Computed values

According to HSE06 hybrid DFT, Rh2FeAl [P4/mmm] has a density of states within about 0.2 eV of the Fermi level of 0.198 states/eV per atom, a spin polarisation near the Fermi level of -27.33 %, a shear modulus (Hill average) of 101.3 GPa, a Young's modulus (Hill average) of 262.4 GPa, an elastic constant C11 of 381.6 GPa and an elastic constant C12 of 122.1 GPa. At the GGA-PBEsol level, CaS<sub>2</sub> (calcium disulfide) [I4/mcm] shows a computed smallest direct gap of 1.834 eV. According to HLE17, LiIn<sub>3</sub>Sb<sub>2</sub>Te<sub>2</sub> [P-4m2] has an electron effective mass of 0.07 electron masses. At the GGA-PBEsol level, InGa<sub>2</sub>AlO<sub>6</sub> [P1] shows a volume of 10.4 Å³ per atom. At the GGA-PBEsol level, CdHg<sub>2</sub>Zn<sub>3</sub>Te<sub>6</sub> [Pmm2] shows a volume of 31.0 Å³ per atom. According to GGA-PBEsol, Ba4Hf3O10 [I4/mmm] (at 4 GPa) has a computed band gap of 3.58 eV. According to GGA-PBEsol, Ta<sub>2</sub>WSiC<sub>4</sub> [P3m1] (-0.8% biaxial strain in the (0001) plane) (remark: without LO-TO splitting) has a highest zone-center phonon of 737 cm⁻¹. According to GGA-PBEsol, LaVO<sub>4</sub> (lanthanum vanadate) [P4/nbm] (at 3 GPa) has a lowest optical phonon at the zone centre (negative if imaginary) of 91.36 cm⁻¹, a mean electronic relative permittivity of 5.184, a long-wavelength refractive index (mean over directions) of 2.277 and a birefringence (extraordinary less ordinary index) of 0.103. According to HSE06+D3(BJ), BiSbSeTe<sub>2</sub> [P2/m] has an energy of mixing from Sb2SeTe2 and Bi2SeTe2 in the R-3m structure of 1.976 meV/atom. According to GGA-PBEsol, Hg3SeTe2 [I-4m2] (-1.5% uniaxial strain along [100]) (remark: without LO-TO splitting) has a highest zone-center phonon of 150 cm⁻¹. At the HSE06+BSE level, Ca<sub>2</sub>LaNbO<sub>6</sub> [R3] (at 16 GPa) (remark: doubtful) shows a binding energy of the lowest direct exciton of 1.010 eV, an energy of the lowest bright exciton of 4.649 eV and a refractive index at 589 nm with excitons of 2.183. According to GGA-PBEsol, double perovskite tricalcium tungstate (+2.25% shear strain between [100] and [010]) (remark: without LO-TO splitting) has a highest zone-center phonon of 800 cm⁻¹. Experiment gives unstrained Ca3WO6 (P21/c) a highest zone-centre phonon of 811 cm⁻¹ (powder, Raman). According to GGA-PBEsol, Zr<sub>4</sub>N<sub>2</sub>TeSe [P-6m2] has a volume of 16.3 Å³ per atom. At the HSE06 hybrid DFT level, NiAs-type AuSn shows a lowest optical phonon at the zone centre (negative if imaginary) of 50.18 cm⁻¹. At the LAK level, gamma-CuTi-type AgTi (remark: doubtful) shows a mean Fermi velocity of 3.000 10⁵ m/s. According to PET-OMat-S (machine-learned potential), tetragonal zircon BiVO4 [I41/amd] has a mean lattice thermal conductivity at 300 K of 1.897 W/(m K), a lattice thermal conductivity across the c axis at 300 K of 1.474 W/(m K), a lattice thermal conductivity along the c axis at 300 K of 2.741 W/(m K) and a mean lattice thermal conductivity at 300 K with a single isotope of each element of 1.898 W/(m K). As measured, BiVO4 (C2/c) has a thermal conductivity of 1.74 W/(m K) (polycrystal, 96% dense, 295 K, laser flash diffusivity with DSC heat capacity).